Simulation summary

crystal & symmetry & experiment & functional & remark & E_f [eV per atom] \\
\hline
Hf5W3Si6Ge2 & Pmm2, no. 25 & - & DFT-LDA & doubtful: it includes the strain energy of another functional's geometry & -0.29 \\
TiCa2SiO6 & P4/mmm, no. 123 & - & DFT (PBEsol) & - & -3.09 \\
delta-Al3Pd2 & - & - & PET-MAD-S 1.6 (machine-learned potential) & - & -0.79 \\
Pb2AsVO6 & P4/mmm, no. 123 & - & DFT (PBEsol) & - & -1.49 \\
ZrTiO4 & Cmmm, no. 65 & ZrTiO4 (orthorhombic alpha-PbO2 type, disordered, Pbcn): formation enthalpy -2015 kJ/mol (powder, 298 K, oxide-melt solution calorimetry with tabulated oxide enthalpies) & SevenNet-0 (machine-learned potential) & - & -3.16 \\
SnAl2SrO6 & R32, no. 155 & - & SevenNet-0 (machine-learned potential) & - & -2.46 \\
Sb2RuFeO6 & Pmm2, no. 25 & - & AM05 & doubtful: it includes the strain energy of another functional's geometry & -0.90 \\
Ni3PdGe2Si2 & Pm, no. 6 & - & DFT (PBEsol) & - & -0.48 \\